Calculated properties

When BInN2 (space group P-6m2) is calculated with PET-OMAD-S (machine-learned potential), the elastic constant C11 is -1446 GPa, the elastic constant C12 is 1919 GPa, the elastic constant C13 is 112.5 GPa, the elastic constant C33 is 191.8 GPa and the elastic constant C44 is 87.25 GPa.

When CoFe2Pt (space group Pmmm) (on the lattice of Fe2PtPd) is calculated with r2SCAN, the density of states within about 0.2 eV of the Fermi level is 0.859 states/eV per atom, the mean Fermi velocity is 3.324 10⁵ m/s, the spin polarisation near the Fermi level is -70.32 % and the largest spin moment on one atom is 3.126 μB.

When Al3B5P8 (space group P3m1) is calculated with PBE+D3(BJ), the density of states within about 0.4 eV of the Fermi level is 0.288 states/eV per atom.

We ran RPBE on AuPt (space group Pm-3m) and found that its bulk modulus is 178 GPa.

When Au2Hf (space group I4/mmm) (at 8 GPa) is calculated with PBEsol, the density of states within about 0.2 eV of the Fermi level is 0.449 states/eV per atom and the mean Fermi velocity is 3.053 10⁵ m/s.

When SmNd (space group P63/mmc) is calculated with PBEsol, the formation energy is 0.04 eV per atom.

When Mn4PdZn3 (space group Im-3m) is calculated with MACE-MPA-0 (machine-learned potential), the shear modulus (Hill average) is 34.58 GPa, the Young's modulus (Hill average) is 94.20 GPa and the Poisson's ratio (Hill average) is 0.362.

When Cs4SnS4 (space group P-43m) is calculated with PET-MAD-S 1.6 (machine-learned potential), the formation energy is -1.21 eV per atom.

We ran PET-OMat-S (machine-learned potential) on Bi2Ge2Te5 (space group Cm) and found that its volume is 34.2 Å³ per atom.

When AlAs3Ga2 (space group Imm2) (+1% biaxial strain in the (001) plane) is calculated with PBEsol+D3(BJ), the hole mass (harmonic mean over directions) is 0.135 m_e, the energy relative to the unstrained cell is 1.526 meV/atom and the mean in-plane stress, positive in tension is 1.095 GPa.

When NiBi2SiO6 (space group R3) is calculated with PBEsol+U (remark: doubtful), the magnetic moment is 0.20 μB per atom.

We ran PBE on NaNbO2 (space group P63/mmc) and found that its shear modulus (Hill average) is 100.3 GPa, its Young's modulus (Hill average) is 245.7 GPa, its elastic constant C11 is 357.8 GPa, its elastic constant C12 is 105.5 GPa and its elastic constant C13 is 49.31 GPa.

When tetrataenite (FeNi) (-1% uniaxial strain along [110]) is calculated with r2SCAN, the magnetic moment is 1.76 μB per atom. In experiments on unstrained Fe0.5Ni0.5 (alloy, Fm-3m), the saturation moment per atom is 1.65 μB (magnetisation).

When InSr2Te5Y (space group Cmc21) is calculated with PBE, the hole mass (harmonic mean over directions) is 0.366 m_e, the shear modulus (Hill average) is 15.78 GPa, the Young's modulus (Hill average) is 40.19 GPa, the Poisson's ratio (Hill average) is 0.274 and the longitudinal speed of sound in a polycrystal is 3.069 km/s.

We ran PBE0 on indium monotelluride (space group P63/mmc) (-0.75% uniaxial strain along [11-20]) and found that its calculated smallest direct gap is 1.578 eV. When InTe (P63/mmc) is measured, the band gap is 2.1 eV (film, 1 layer, scanning tunnelling spectroscopy).

We ran PBE on Ga2InO6Sc (space group P-3m1) (+1.5% shear strain between [0001] and [1-100]) and found that its hole mass (harmonic mean over directions) is 2.157 m_e, its energy relative to the unstrained cell is 0.777 meV/atom and its shear stress is 1.409 GPa.

When In2LiNaSe4 (space group C2221) is calculated with PBEsol, the density is 4.081 g/cm³, the mean distance to the nearest neighbour is 2.596 Å, the lattice constant a is 9.879 Å, the lattice constant b is 10.38 Å, the lattice constant c is 9.134 Å and the mean distance from the In site to its 4 nearest neighbours is 2.591 Å.

When Ca4MnO13V3 (space group R3m) is calculated with PBE+U, the formation energy is -2.67 eV per atom.

We ran PBEsol on Fe2O4Pb (space group Ama2) (remark: not the ground state) and found that its largest spin moment on one atom is 3.906 μB.

We ran PBEsol on ordered NaCl0.8Br0.2 (space group R-3m) and found that its formation energy is -1.82 eV per atom.

We ran PBEsol on C40 chromium disilicide (space group P6222) (+2% uniaxial strain along [0001]) and found that its calculated smallest direct gap is 0.577 eV. Experiment gives unstrained CrSi2 (P6222) a smallest direct gap of 0.67 eV (optical absorption).

We ran PBEsol on a sheet of InSbTe2Se (remark: doubtful) and found that its electron affinity is 5.12 eV.

When Co3IrSi4 (space group R3) (-1% uniaxial strain along [0001]) is calculated with PBE, the mean transverse strain is 0.304 %.

When Hf4N3 (space group I4/mmm) (-0.75% uniaxial strain along [001]) is calculated with PBEsol, the mean transverse strain is 0.172 %.